formula & symmetry & system & method & remark & calculated bandgap energy [eV] & expt. \\
\hline
AlSb & P42/mnm & - & HSE06 & - & 1.35 & AlSb (F-43m): band gap 1.68 eV (27 K) \\
pyrite-type platinum diphosphide & - & - & HSE06 & - & 1.80 & - \\
AlB2-type zirconium boride & - & uniaxial [1-100] strain of -2.4%, laterally clamped & r2SCAN & - & 0.00 & - \\
SnGeSi & P-3m1, No. 164 & biaxially strained by +1.5% in the (0001) plane & WC+SOC & - & 0.00 & - \\
RbCdAsBr3Cl3 & P1 & constrained to the RbCdSbBr3Cl3 lattice & PBE0+SOC & - & 4.73 & - \\
YSbO$_{4}$ & Cmmm, No. 65 & - & r2SCAN & - & 1.97 & - \\
CaBiO$_{3}$ & R3, No. 146 & under 10 GPa pressure & HISS & - & 3.91 & - \\
4H-germanium & - & under uniaxial strain of -2.4% in the [11-20] direction & r2SCAN0 & - & 1.32 & - \\
Ga$_{3}$BAs$_{4}$ & R3m, No. 160 & at the lattice parameters of Ga$_{3}$BP$_{4}$ & mTASK & - & 0.80 & - \\
V$_{2}$CGe & R3m, No. 160 & - & HSE06 & - & 0.00 & V2CGe (MAX phase, P63/mmc): band gap 0 eV (a metal, no gap) \\
AgCuZnSiS$_{4}$ & I-4, No. 82 & - & LDA & - & 1.14 & - \\
Hg$_{3}$SeTe$_{2}$ & I-4m2, No. 119 & under uniaxial strain of -0.75% in the [100] direction & PBEsol & - & 0.00 & - \\
InAl4N5 & R-3m & at 8 GPa & r2SCAN+rVV10 & - & 3.79 & Al0.8In0.2N (alloy, P63mc): band gap 4.44 eV (film, in the basal plane, 300 K, spectroscopic ellipsometry) \\
In$_{2}$Si & I4/mcm, No. 140 & - & r2SCAN & - & 0.00 & - \\
Cd$_{3}$ZnS$_{2}$Se$_{2}$ & R3m, No. 160 & - & HSE06 & - & 1.74 & - \\
CoPt$_{3}$Al$_{4}$ & R3, No. 146 & under 3 GPa pressure & HSE06 & - & 0.00 & - \\
LaPd$_{2}$Pt$_{2}$Ag & Imm2, No. 44 & - & r2SCAN+SOC & - & 0.00 & - \\
MgCu$_{4}$Al & F-43m, No. 216 & at the lattice parameters of MgCu$_{4}$In & LDA & - & 0.00 & - \\
CuInSiS$_{4}$ & I-4, No. 82 & +1% biaxial strain parallel to (001), zero out-of-plane strain & revM06 & - & 4.37 & - \\
AgAuS & P2$_{1}$/m, No. 11 & biaxially strained by +1% in the (100) plane & LDA & doubtful: the gap is so narrow that the bands may be crossed or inverted & 0.13 & - \\
HfZrCo2Zn & Imm2 & +2.25% uniaxial strain along [010] & HSE06 & - & 0.00 & - \\
AuO$_{2}$F$_{6}$ & P-1, No. 2 & under 3 GPa pressure & rev-vdW-DF2 & - & 0.37 & - \\
cubic zinc(II) sulfide & - & biaxially strained by -3% in the (111) plane & HSEsol & - & 3.25 & unstrained ZnS (zinc blende, F-43m): band gap 3.68 eV (direct, bulk) \\
TiSn$_{2}$Se$_{6}$ & C2/m, No. 12 & biaxially strained by -1% in the (001) plane & HSE06 & doubtful & 0.43 & - \\